InY2AlN4 in P3m1, +0.5% (0001) biaxial strain
functional: CHGNet 0.3.0 (machine-learned potential)
energy relative to the unstrained cell: 0.350 meV/atom
mean in-plane stress, positive in tension: 0.696 GPa

zinc-blende AlN
functional: SevenNet-0+D3(BJ) (machine-learned potential)
volume: 10.4 Å³ per atom
experiment: AlN (P63mc): volume = 10.43 Å³/atom (diffraction)

GaCl2 in Pnna, +3% equibiaxial strain in (001), other strain components zero
functional: GGA-PBEsol
mean distance to the nearest neighbour: 2.324 Å
shortest distance from Cl to its first shell of neighbours: 2.188 Å
longest distance from Cl to its first shell of neighbours: 2.197 Å

BaFe2Al9 in P6/mmm, -1.5% (0001) biaxial strain
functional: GGA-PBE
remark: doubtful
density of states within about 0.4 eV of the Fermi level: 0.533 states/eV per atom

Ga5AlN6 in Cm
functional: PET-OMAD-S (machine-learned potential)
elastic Debye temperature: 632.8 K

Pb3GeSn2 in P3m1
functional: PET-OMat-S (machine-learned potential)
volume: 37.8 Å³ per atom

La2MoFePb2 in P-4m2
functional: GGA-PBEsol
calculated band gap: 0.00 eV

Al3GaO6 in R3
functional: GGA-PBEsol
lattice constant a: 4.832 Å
lattice constant c: 13.12 Å
density: 4.631 g/cm³
mean distance to the nearest neighbour: 1.873 Å
shortest distance from O to its first shell of neighbours: 1.867 Å
longest distance from O to its first shell of neighbours: 2.094 Å

Ga2BAs3 in P3m1, 1.5 GPa
functional: GGA-PBE
volume: 20.0 Å³ per atom

NbMoN2 in P-3m1, +0.8% (0001) biaxial strain
functional: GGA-PBE
lattice constant a: 2.919 Å
lattice constant c: 5.745 Å
density: 8.495 g/cm³
mean distance to the nearest neighbour: 2.206 Å
shortest distance from Mo to its first shell of neighbours: 2.198 Å
longest distance from Mo to its first shell of neighbours: 2.198 Å

Ag2FCl in P4/mmm
functional: LDA
volume: 16.5 Å³ per atom

Hf3TaC4 in P4/mmm
functional: PET-MAD-S 1.6 (machine-learned potential)
elastic constant C44: 137.3 GPa

W3Ag in Cmmm
functional: MACE-MPA-0 (machine-learned potential)
volume: 16.3 Å³ per atom

CuSnO2, two-dimensional crystal, biaxially strained in plane by +0.75%
functional: PW91
calculated band gap: 0.00 eV

Li2Nb4O11 in C2/m, 3 GPa
functional: PBE+D3(BJ)
lattice constant a: 15.19 Å
lattice constant b: 3.728 Å
lattice constant c: 9.132 Å
density: 4.345 g/cm³
mean distance to the nearest neighbour: 1.834 Å
shortest distance from Nb to its first shell of neighbours: 1.732 Å

Sr3ZrRuO7 in I4mm
functional: r²SCAN
lattice constant a: 4.041 Å
lattice constant c: 20.68 Å
density: 5.576 g/cm³
mean distance to the nearest neighbour: 2.148 Å
shortest distance from Sr to its first shell of neighbours: 2.404 Å
longest distance from Sr to its first shell of neighbours: 2.928 Å

YScN2 in P4/mmm
functional: GGA-PBEsol
lattice constant a: 3.315 Å
lattice constant c: 4.673 Å
density: 5.236 g/cm³
mean distance to the nearest neighbour: 2.337 Å

SnCdTe2 in P-6m2
functional: PBE+D3(BJ)
density of states within about 0.2 eV of the Fermi level: 0.268 states/eV per atom

NbMo in Cmmm, +3% biaxial strain in the (100) plane
functional: GGA-PBEsol
longest distance from Nb to its first shell of neighbours: 2.815 Å
strain normal to the (100) plane: -2.199 %

WMo3N2 in C2/m, -2% biaxial strain in the (010) plane
functional: r²SCAN
calculated band gap: 0.00 eV

AgInAsCl in I212121, -1% biaxial strain in the (001) plane
functional: GGA-PBE
lattice constant a: 6.212 Å
lattice constant b: 6.645 Å
lattice constant c: 11.43 Å
density: 4.689 g/cm³
mean distance to the nearest neighbour: 2.593 Å
shortest distance from Ag to its first shell of neighbours: 2.536 Å

HfSi5N8 in I-4
functional: PET-OMat-S (machine-learned potential)
formation energy: -1.05 eV per atom

Fe3CoB2 in Fmm2, +0.8% uniaxial strain parallel to [010]
functional: GGA-PBE
volume: 8.9 Å³ per atom

Ca2GdAu14Sb in P3m1
functional: PBE+U
volume: 20.6 Å³ per atom